Simulation summary

At the revTPSS level, hexagonal TiO (P-6m2) shows a calculated E_gap of 0.0 eV.
At the DFT (PBEsol) level, orthorhombic Ge2C3 (Imma) shows a calculated E_gap of 0.0 eV.
At the DFT (PBEsol) level, monoclinic CaO2 (C2/c) (+2% uniaxial strain along [010]) shows a calculated E_gap of 3.1 eV.
According to hybrid DFT (HSE06), cubic SnZrBa2O6 (Fm-3m) has a calculated E_gap of 5.9 eV. In experiments on BaZr0.5Sn0.5O3 (alloy, Pm-3m), the band gap is 4.2 eV (UV-vis diffuse reflectance at room temperature).